1. rhombohedral AuCs2F in R-3m: DFT (PBEsol) directionally averaged hole effective mass (harmonic mean) 2.516 m0, arithmetic mean of the Voigt and Reuss shear moduli 6.25 GPa, Young's modulus (Voigt–Reuss–Hill average) 16.61 GPa, single-crystal elastic constant C11 20.98 GPa, single-crystal elastic constant C12 11.28 GPa
2. rhombohedral IrMo3Zr2 in R-3m, +1.5% shear strain between [11-20] and [1-100]: r2SCAN meta-GGA lowest zone-center optical phonon frequency (negative if imaginary) 109.6 cm^-1
3. monoclinic indium oxide in C2/m, -3% uniaxial strain along [100]: PET-OMAD-S (machine-learned potential) atomic volume 12.2 Å³/atom; vs experimental value: unstrained In2O3 (R-3c): volume 12.61 Å³/atom (diffraction)
4. orthorhombic Ge3Y in Cmcm: r2SCAN meta-GGA d_max from Y to its first coordination shell 3.263 Å
5. monoclinic lutetium pyrosilicate in C2/m: PBE0-1/3 calculated direct band gap 8.112 eV; vs experimental value: optical gap 7.15 eV (10 K, exciton peak in synchrotron VUV luminescence excitation)
6. tetragonal AsFrNa2Se4 in I-42m: M06-SX calculated band gap 2.65 eV
7. monoclinic bismuth sulfobromide in P2_1/m: HSE06+D3 calculated band gap 2.17 eV; vs experimental value: BiSBr (SbSI type, Pnma): band gap 1.88 eV
8. rhombohedral Ga3Hf2Zn in R-3m: DFT-LDA DOS within ~0.2 eV of E_F 0.404 states/eV per atom
9. SnGe in P-3m1, at 1 GPa: HSE06 hybrid DFT (remark: without LO-TO splitting) ω_max(Γ) 249 cm^-1
10. MnCoNi4 in Pmm2, at 10 GPa: r2SCAN meta-GGA DOS within ~0.2 eV of E_F 0.832 states/eV per atom, degree of spin polarisation around E_F -64.68 %, maximum local spin moment 3.534 μ_B
11. HfRuCoSi in F-43m: PBEsol+SOC DOS within ~0.2 eV of E_F 0.455 states/eV per atom, maximum local spin moment 0.789 μ_B, largest single-atom μ_orb (magnitude) 0.029 μ_B
12. zinc-blende beryllium selenide: DFT (PBEsol) calculated band gap 2.47 eV; vs experimental value: band gap 4.0 eV
13. tetragonal AlGaO4Po in I-4m2: SCAN+rVV10 directionally averaged hole effective mass (harmonic mean) 1.266 m0
14. tetragonal BaCoP2Rh in I-4m2: DFT-LDA formation energy from the elements -0.98 eV per atom
15. tetragonal PbSb3Y4Zr4 in I4mm: HSE06 hybrid DFT DOS within ~0.4 eV of E_F 0.634 states/eV per atom, mixing energy relative to YZrPb and YZrSb in the P4/nmm structure -0.434 meV atom⁻¹
16. β-arsenic telluride, +1.6% biaxial strain in the (0001) plane: r²SCAN+D3(BJ) (remark: without LO-TO splitting) ω_max(Γ) 199 cm^-1; vs experimental value: unstrained As2Te3 (R-3m): highest zone-centre phonon 198.3 cm⁻¹ (powder, 295 K, Raman scattering)
17. trigonal Pt2S2Te4Zr in P3m1, +0.75% biaxial strain in the (0001) plane: r²SCAN+rVV10+SOC atomic volume 24.3 Å³/atom
18. Zn2SnGeP4 in I-4: r2SCAN meta-GGA theoretical density 4.360 g cm⁻³, nearest-neighbor distance averaged over all atoms 2.372 Å, a-axis length 5.548 Å, c-axis length 11.04 Å, average distance from the Zn site to its 4 nearest neighbors 2.374 Å
19. monoclinic Ba2CuNiO4 in C2/m, -3% biaxial strain in the (001) plane: HSE06 hybrid DFT magnetic moment 0.12 μ_B/atom
20. monoclinic O8P2SnSr in C2/m: MACE-MPA-0 (machine-learned potential) (remark: without LO-TO splitting) ω_max(Γ) 1140 cm^-1
21. rhombohedral As4B4InN in R3m, -1.2% biaxial strain in the (10-10) plane: PBE0 atomic volume 13.8 Å³/atom
22. rhombohedral CrRbS2 in R3m, -1% biaxial strain in the (10-10) plane: HSE06 hybrid DFT maximum local spin moment 3.042 μ_B, strain energy 1.721 meV atom⁻¹, mean in-plane stress (negative in compression) -1.295 GPa
23. orthorhombic MnO3Sr2 in Immm: PBEsol+DMFT max. long-lived d moment (PM state) 4.611 μ_B, largest equal-time local magnetic moment of any d shell 4.652 μ_B
24. rhombohedral MgRh3Sr2 in R-3m: r2SCAN meta-GGA (remark: doubtful: the average over energy may be far from the value at the Fermi level itself, and can even change the other way) DOS within ~0.4 eV of E_F 0.828 states/eV per atom
25. MgSnO3 in R3c: PET-OMAD-S (machine-learned potential) arithmetic mean of the Voigt and Reuss shear moduli 88.25 GPa, Young's modulus (Voigt–Reuss–Hill average) 223.6 GPa, single-crystal elastic constant C11 286.2 GPa, single-crystal elastic constant C12 111.3 GPa, single-crystal elastic constant C13 100.3 GPa, single-crystal elastic constant C33 247.1 GPa
26. zinc-blende ZnS in F-43m: TPSS atomic volume 19.9 Å³/atom; vs experimental value: volume 19.78 Å³/atom (diffraction)
27. Ti4SiC2As in P-6m2: rev-vdW-DF2 DOS within ~0.2 eV of E_F 0.466 states/eV per atom
28. orthorhombic Ba3Br5SbSr in Imm2: DFT (PBEsol) (remark: doubtful: two programs disagree under PBEsol) atomic volume 38.9 Å³/atom
29. cubic CuMgTiZn in F-43m: HSE06 hybrid DFT atomic volume 15.3 Å³/atom
30. monoclinic I6NbO2Ta in Cm: rVV10 atomic volume 31.3 Å³/atom
31. Sr4PbS5 in I4/m: r2SCAN meta-GGA (remark: doubtful) directionally averaged hole effective mass (harmonic mean) 0.458 m0
32. Ca2AuGa3 in Cm: PET-OMat-S (machine-learned potential) lowest zone-center optical phonon frequency (negative if imaginary) 69.22 cm^-1